Calculated properties

With PBEsol, we obtain for Al₂FeMn (No. 119) a total magnetic moment per atom of 1.13 μB per atom. Experimentally, Al2FeMn (alloy, Pm-3m) has a saturation moment per atom of 0.44 μB (2 K, SQUID).

With PBEsol+SOC, we obtain for GeO₈SiU₂ (No. 82) a total magnetic moment per atom of 0.28 μB per atom.

With PBEsol+SOC, we obtain for the (010) face of Cu₃NiPt (No. 44) (3.5-Å-thick slab) a total magnetic moment per atom of 0.10 μB per atom.

Calculations on Hf₄IrMn₃ (No. 47) with r2SCAN yield a total magnetic moment per atom of 0.18 μB per atom.

With r2SCAN+SOC, we obtain for the (001) surface of Rh4Ni (Immm) (6.6 Å film) (remark: doubtful) a total magnetic moment per atom of 0.88 μB per atom.

Calculations on MoS₁₂WY₅ (No. 5) with MVS (remark: doubtful: a missing or small moment may come from starting with too little spin, or none) yield a total magnetic moment per atom of 0.05 μB per atom.

Calculations on the (110) face of Fe₃NiPt₂ (No. 123) (7.5-Å-thick slab) with HISS yield a total magnetic moment per atom of 1.90 μB per atom.

With AM05, we obtain for the (11-20) face of rhombohedral LaNiO₃ (8.1-Å-thick slab) a total magnetic moment per atom of 0.12 μB per atom.